KAs₄O₆I in P6/mmm, no. 191 was studied in rev-vdW-DF2, where its atomic volume equals 18.7 Å³ per atom. When it is measured, the volume is 18.35 Å³/atom (diffraction).

Hg₂TaHf₂Ca in P4/mmm, no. 123 was studied in linear response in PBEsol, where its EPC constant λ equals 0.68.